According to GGA-PBEsol, Al$_2$Cu$_9$Ru in P$\bar{3}$m1 (at 2.5 GPa) has a volume per atom of 11.8 Å3/atom.
At the GGA-PBE level, Hg$_2$Pr in P6/mmm (remark: not the ground state) shows a maximum atom-resolved spin moment of 2.208 Bohr magnetons.
At the GGA-PBE level, ordered Hf$_{0.5}$Zr$_{0.5}$Ta$_{0.5}$Nb$_{0.5}$O$_4$ in Cmm2 (+3% uniaxial strain along [100], other dimensions held) shows a total energy per atom referenced to zero strain of 12.75 meV atom⁻¹ and a longitudinal stress in uniaxial tension (+) or compression (−) of 10.78 GPa.
At the r²SCAN level, hexagonal B$_2$Re in P6$_3$/mmc (+2% uniaxial strain along [1-100]) shows a density of states within about 0.2 eV of the Fermi energy of 0.197 states/eV per atom, a total energy per atom referenced to zero strain of 6.874 meV atom⁻¹ and a longitudinal stress in uniaxial tension (+) or compression (−) of 11.89 GPa.
At the HSE06@PBE level, Na4Ag4SeSTe2 in I4mm (+1.2% biaxial strain in the (001) plane) shows a theoretical minimum vertical band gap of 0.942 eV.
Experiment gives HfO2 (P21/c) a volume of 11.53 Å³/atom (diffraction). According to PET-OMat-S (machine-learned potential), monoclinic HfO2 in P21/c has a volume per atom of 11.7 Å3/atom.
At the DFT-LDA level, ordered Al$_{0.25}$In$_{0.75}$N in Cm (-0.75% biaxial strain in the (010) plane) shows a volume per atom of 13.7 Å3/atom.
At the GGA-PBEsol level, ordered Sn$_{0.5}$Si$_{0.5}$O$_2$ in C2 (+2% uniaxial strain along [001]) shows a theoretical band gap of 2.94 eV.
At the GGA-PBEsol level, GeSiC in P3m1 shows a DOS at the Fermi level of 0.195 states/eV per atom.
At the PET-OMat-S (machine-learned potential) level, AlCo$_2$Mo in Fm$\bar{3}$m (remark: without LO-TO splitting) shows a highest optical phonon frequency at Γ of 308 cm^-1.
According to PBE0@PBE, La$_2$LuO$_6$Y in Pm has a theoretical minimum vertical band gap of 6.802 eV.
According to GGA-PBE, Se$_6$SnTa$_3$ in P6$_3$/mcm (on the lattice of Ta3SnS6) has a mean nearest-neighbour distance of 2.588 Å and an average nearest-neighbor distance at the 3-coordinate Se site of 2.577 Å.